Computed values

| formula | symmetry | system | theory | remark | result | experimental value |
|---|---|---|---|---|---|---|
| Tl6SeI4 | P4/mnc | - | revTPSS | - | energy of formation -0.55 eV/atom | formation enthalpy = -609.7 kJ/mol (298 K, EMF) |
| cubic TiCaO3 | - | - | HSEsol | - | energy of formation -3.32 eV/atom | TiCaO3 (Pnma): formation enthalpy = -397.4 kcal/mol |
| rock-salt LiBr | Fm-3m | - | DFT (PBE) | - | lattice constant a 5.510 Å | a = 5.501 Å (NaCl structure, 299 K) |
| Au2Zr | I4/mmm | - | optB86b-vdW | - | net moment 0.00 μB/atom | - |
| B2 RuGa | Pm-3m | - | PBE0 | - | spin moment of Ru 0.00 μB | - |
| ZnCo2O4 | Fd-3m | - | r2SCAN+U | - | volume 9.4 Å³/atom | - |
| diamond-cubic Ge | Fd-3m | - | r2SCAN, Reuss's bound at 300 K | - | bulk modulus 69 GPa | bulk modulus = 74.9 GPa (diamond structure, 295 K) |
| Magnéli phase W10O29 | - | - | DFT (PBE) | - | energy of formation -2.17 eV/atom | formation enthalpy = -16200 kJ/mol for W20O58 (monoclinic) |
| rock-salt HfC | Fm-3m | - | OFR2 | - | isotropic shear modulus 189 GPa; isotropic Young's modulus 453 GPa; isotropic Poisson's ratio 0.197; elastic constant C11 528 GPa; elastic constant C12 110 GPa; elastic constant C13 110 GPa | shear modulus = 193 GPa (300 K), Young's modulus = 424 GPa (rock salt), Poisson's ratio = 0.18 (cubic), C11 = 500 GPa, C12 = 114 GPa (B1 NaCl, 298 K) |
| NaIn(TeO3)2 | Pbca | on the r2SCAN structure | TASK | - | computed band gap 4.37 eV | - |
| BaSm2CuO5 | Pnma | - | r2SCANh | - | volume 14.4 Å³/atom | volume = 14.42 Å³/atom (diffraction) |
| CoP3 | Im-3 | - | OFR2 | - | lattice constant a 7.685 Å | a = 7.707 Å |
| Ag5IO6 | R-3c | based on the r2SCAN crystal structure | evGW0 | - | computed band gap 1.28 eV | band gap = 1.4 eV (optical) |
| InLi | Fd-3m | - | optB88-vdW | - | isotropic shear modulus 8.01 GPa; isotropic Young's modulus 22.3 GPa; isotropic Poisson's ratio 0.389; elastic constant C11 34.1 GPa; elastic constant C12 33.1 GPa; elastic constant C13 33.1 GPa | C11 = 55.89 GPa (single crystal, 293 K, ultrasonic), C12 = 41.69 GPa (single crystal, 293 K, ultrasonic) |
| Ruddlesden-Popper TiSr2O4 | - | - | HSE06 hybrid DFT | the highest of several in any direction | LO phonon at Γ 729 cm⁻¹ | - |
| magnesite (MgCO3) | R-3c | - | PET-OMATPES (a learned potential that was trained on r2SCAN), at its own relaxed structure and not DFT's | - | energy of formation -2.17 eV/atom | formation enthalpy = -2.27 eV/atom (298 K) |
| WNiO4 | P2/c | - | PBE+U | in its own antiferromagnetic order | net moment 0.00 μB/atom | - |
| zinc blende InSb | F-43m | structure relaxed with r2SCAN+rVV10 | DD-r2SCANH | - | computed least direct gap 0.35 eV | band gap = 0.17 eV (zincblende, 300 K) |
| L12 Al3Sc | - | - | PBEsol, at 300 K with vibrations, on the crystal relaxed again in that | - | volume 17.1 Å³/atom | - |
| TiBa2O4 | P21/c | - | BLYP | - | energy of formation -3.19 eV/atom | formation enthalpy = -2233.4 kJ/mol (monoclinic, 298 K) |
| alpha-SnO | P4/nmm | - | DFT (PBE) | - | volume 19.0 Å³/atom | volume = 18.13 Å³/atom (296 K, diffraction) |
| PtZr | Cmcm | - | B3LYP | - | energy of formation -1.33 eV/atom | formation enthalpy = -190 kJ/mol |
| MgBaF4 | Cmc21 | - | r2SCAN+D3 | of the electrons alone, at long wavelengths | refractive index 1.50; birefringence 0.0271 | refractive index = 1.4678 (at 532 nm, along c) |
| half-Heusler SnNiTi | - | - | rev-vdW-DF2 | - | longitudinal speed of sound 5.55 km/s; transverse speed of sound 3.10 km/s; Debye temperature 398 K | Debye temperature = 417 K (calorimetric, low-temperature specific heat) |